How well do first-principles methods describe KNaMnSi4O10 (P-1)?

Density. Calculations give 2.73 g/cm³ with r2SCAN+U. Measurements give 2.71 g/cm³ (manaksite, calculated from X-ray cell) and 2.73 g/cm³ (manaksite, measured specific gravity).

Volume. Calculations give 13.95 Å³/atom with r2SCAN+U. Measurements give 13.92 Å³/atom (diffraction).